Within PET-OMAD-S (machine-learned potential), GaBP2 (P-4m2) is found to have an incompressibility of 114 GPa.

Al2GaP3 (I-4m2) was studied in PET-OMAD-S (machine-learned potential), where its incompressibility equals 81 GPa.

Within PET-OMAD-S (machine-learned potential), CdMg3Te4 (P-43m) is found to have an incompressibility of 39 GPa.

Within PET-OMAD-S (machine-learned potential), Cd2STe (P3m1) is found to have an incompressibility of 47 GPa.

Within DFT (PBEsol), AlB3N4 (P-43m) (+3.38% shear deformation between [110] and [001]) is found to have an incompressibility of 314 GPa.

calcium dichloride (Fm-3m) was studied in DFT (PBEsol), where its incompressibility equals 44 GPa.

niobium(II) oxide (Pm-3m) (pressurized to 6 GPa) was studied in DFT (PBEsol), where its incompressibility equals 291 GPa.

Within DFT (PBEsol), GaScN2 (P3m1) is found to have an incompressibility of 157 GPa.

In the lab, CsI (Pm-3m) shows a bulk modulus of 12.6 GPa (CsCl type, 286 K, adiabatic, from single-crystal constants, ultrasonic pulse). Within DFT (r2SCAN), CsCl-type caesium iodide (Pm-3m) is found to have an incompressibility of 12 GPa.

Measurements on BAs (cubic, F-43m) find a bulk modulus of 148 GPa. wurtzite boron monoarsenide (P63mc) was studied in PET-OMAD-S (machine-learned potential), where its incompressibility equals 141 GPa.

Heusler GaNi2Ti was studied in PET-OMAD-S (machine-learned potential), where its incompressibility equals 169 GPa.

Within DFT-LDA, rock-salt ScS (Fm-3m) (at 7.5 GPa) is found to have an incompressibility of 150 GPa.

Within DFT (PBEsol), CdHg3S4 (P-43m) is found to have an incompressibility of 61 GPa.

CsRbBr2 (P4/mmm) was studied in PET-OMAD-S (machine-learned potential), where its incompressibility equals 12 GPa.

CsCl-type PdMg (Pm-3m) was studied in DFT (PBE), where its incompressibility equals 95 GPa.

In experiments on Rh (Fm-3m) at ambient pressure, the bulk modulus is 270.4 GPa (298 K, isothermal). Within DFT (PBEsol), face-centered cubic elemental rhodium (pressurized to 10 GPa) is found to have an incompressibility of 348 GPa.

Within PET-OMAD-S (machine-learned potential), Au3Cd (Pm-3m) is found to have an incompressibility of 131 GPa.

Within PET-OMAD-S (machine-learned potential), RbAuTe (P63/mmc) is found to have an incompressibility of 30 GPa.

Within DFT (PBEsol), Ca3GeAs (Pm-3m) is found to have an incompressibility of 35 GPa.

In experiments on CdTe (zincblende, F-43m), the bulk modulus is 42 GPa (powder, high-pressure XRD). Within DFT (PBEsol), zinc-blende CdTe (F-43m) (at 1.5 GPa) is found to have an incompressibility of 48 GPa.

Within DFT (PBEsol), GaAlP2 (P-4m2) is found to have an incompressibility of 86 GPa.

Measurements on AlSb (zincblende, F-43m) at ambient pressure find a bulk modulus of 58 GPa. aluminium antimonide (F-43m) (pressurized to 4 GPa) was studied in DFT (PBEsol), where its incompressibility equals 71 GPa.

Within DFT (PBEsol), B2 OsZr is found to have an incompressibility of 225 GPa.

NbZr2HfN4 (I-4m2) was studied in DFT (PBEsol), where its incompressibility equals 288 GPa.

Within DFT (PBEsol), dilithium cyanamide (I4/mmm) (-1.5% (001) biaxial strain) is found to have an incompressibility of 56 GPa.

Ti3HfC4 (Pm-3m) was studied in DFT (PBEsol), where its incompressibility equals 259 GPa.

In experiments on Ir (Fm-3m), the bulk modulus is 358 GPa (fcc). Within DFT (r2SCAN), fcc iridium is found to have an incompressibility of 378 GPa.

Within DFT (PBEsol), TiSiC2 (P-4m2) is found to have an incompressibility of 190 GPa.

Li4HCl3 (Pm-3m) was studied in DFT (PBE), where its incompressibility equals 31 GPa.

VTa3C4 (Cmmm) was studied in SevenNet-l3i5 (machine-learned potential), where its incompressibility equals 317 GPa.

As measured, SnTe (rock-salt, Fm-3m) at ambient pressure has a bulk modulus of 42 GPa. rocksalt stannous telluride (Fm-3m) (pressurized to 6 GPa) was studied in DFT (PBEsol), where its incompressibility equals 73 GPa.

TaNbN2 (Pmm2) was studied in PET-OMat-S (machine-learned potential), where its incompressibility equals 331 GPa.